Calculated properties

Compound; Symmetry; Case; Functional; Remark; Result; measured
GaAu; Pnma, No. 62; -; WC; -; electronic density of states near the Fermi level (within about 0.2 eV) 0.228 states/eV per atom; -
HgCdSTe; Pmm2, No. 25; -1% biaxial strain in the (001) plane; Stillinger-Weber (force field); -; cell volume per atom 29 A^3/atom; -
HfCoSi; F-43m; on the lattice of VCoSi; DFT-PBE; -; "electronic density of states near the Fermi level (within about 0.2 eV) 1.651 states/eV per atom; mean magnitude of the group velocity on the Fermi surface 1.755 10⁵ m/s; highest spin moment of any atom 0.000 μ_B"; -
TiSnPb₂O₆; Amm2, No. 38; -; PET-OMAD-S (machine-learned potential); -; cell volume per atom 13 A^3/atom; -
RuNbO4; Cmmm; -; revPBE; doubtful: it includes the strain energy of another functional's geometry; formation energy from the elements -1.6 eV per atom; -
ScZnTlC2; P-4m2; at 5 GPa; RPBE; -; calculated energy gap 0.0 eV; -
Zr₃GeO₈; Cmmm, No. 65; -; LDA (VWN); -; CBM effective mass 0.67 m_e; -
LuCaBaAsO₆; P4₂/mmc, No. 131; +1% biaxial strain in the (001) plane; DFT-PBE; -; CBM effective mass 0.37 m_e; -
VBiBa₂O₆; P4/mmm, No. 123; -; DFT-PBEsol; -; cell volume per atom 15 A^3/atom; -
GeSSe; -; nanosheet; HSE06+D3(BJ); -; calculated smallest direct gap 1.433 eV; -
Ga₂In₂P₃As; R3m, No. 160; -3% biaxial strain in the (0001) plane; DFT-PBEsol; -; cell volume per atom 22 A^3/atom; -
AlGa₂ScIn₂N₆; Cm, No. 8; +1% uniaxial strain along [001]; DFT-PBEsol; -; "length of lattice vector a 12.16 angstrom; b lattice parameter 3.325 angstrom; unit cell dimension c 7.980 angstrom; density 5.589 g/cc; average nearest-neighbor distance 1.977 angstrom; shortest N nearest-neighbour distance 1.888 angstrom"; -
ScFeLa₂O₆; R3̄, No. 148; -; DFT-r2SCAN; -; highest spin moment of any atom 4.106 μ_B; -
ScSbGe₂Te₂; P4mm, No. 99; -0.5% biaxial strain in the (001) plane; DFT-PBEsol; -; cell volume per atom 23 A^3/atom; -
WSnO₅; I4mm, No. 107; -; DFT (LDA); doubtful; CBM effective mass 0.97 m_e; -
AuPF₄; Cmmm, No. 65; -; HSE06@PBE; -; calculated energy gap 0.0 eV; -
Zr₅SiN₈; F4̄3m, No. 216; -; DFT-PBE; -; calculated energy gap 0.7 eV; -
SnSi11; C222; +1.6% biaxial strain in the (001) plane; DFT-r2SCAN; -; "maximum first-shell Sn–neighbour separation r_max 2.818 angstrom; lattice strain perpendicular to the (001) planes -1.107 %"; -
Sn₂ZrHfS₈; C2/m, No. 12; +1% uniaxial strain along [010], other dimensions held; DFT-PBE; doubtful: the gap is so narrow that the bands may be inverted; CBM effective mass 0.18 m_e; -
HfN (hafnium nitride); P6₃/mmc, No. 194; -; MS2; doubtful; mean magnitude of the group velocity on the Fermi surface 5.151 10⁵ m/s; -
ordered In₀.₅Al₀.₅N; I4̄2d, No. 122; -; PET-OMat-S (machine-learned potential); -; cell volume per atom 13 A^3/atom; -
ordered Si₀.₅Ge₀.₅; Pmma, No. 51; +2.4% biaxial strain in the (100) plane; GFN1-xTB (tight binding); without LO-TO splitting; highest optical phonon frequency at Γ 416 cm^-1; Si0.5Ge0.5 (diamond-type random alloy, Fd-3m): highest zone-centre phonon 490 cm⁻¹ (film, 300 K, Raman scattering)
Ga₃N₂As; P3m1, No. 156; -; DFT-PBEsol; -; cell volume per atom 15 A^3/atom; -
CrSe₂ (chromium diselenide); -; nanosheet, on the lattice of VSe2; DFT-PBEsol; -; net spin moment 0.7 Bohr magnetons per atom; -
ZnSe (zinc selenide); P6₃/mmc, No. 194; -; PBE+D4; -; ΔE relative to the ZB phase 256.8 meV per atom; -
Al3PAs2; I-4m2; -; GW (G0W0 from PBE); -; calculated energy gap 2.1 eV; -
ordered Al₀.₂₅In₀.₇₅N; Cm, No. 8; -1.5% biaxial strain in the (010) plane; DFT-r2SCAN; -; "strain energy per atom 5.685 meV per atom; mean in-plane stress (negative in compression) -4.074 GPa"; -
NbTaAl₂O₈; Cm, No. 8; -; r2SCAN+D3(BJ)-ATM; -; reciprocal of the direction-averaged inverse hole effective mass 2.842 m_e; -
K2NiF4-type dicalcium silicate; I4/mmm, No. 139; +2% biaxial strain in the (110) plane; DFT-r2SCAN; -; cell volume per atom 11 A^3/atom; unstrained Ca2SiO4 (P21/c): volume 12.36 Å³/atom (diffraction)
Al₃B₅C; Amm2, No. 38; +3% biaxial strain in the (001) plane, other dimensions held; PET-OMAD-S (machine-learned potential); -; "strain energy per atom 20.47 meV per atom; mean in-plane stress (negative in compression) 12.03 GPa"; -
SnMgK₂O₄; F4̄3m, No. 216; -; HSE06@PBE; -; calculated energy gap 3.3 eV; -
NiAs-type manganese selenide; P6₃/mmc, No. 194; +1% uniaxial strain along [1-100]; DFT-PBE; -; net spin moment 0.0 Bohr magnetons per atom; -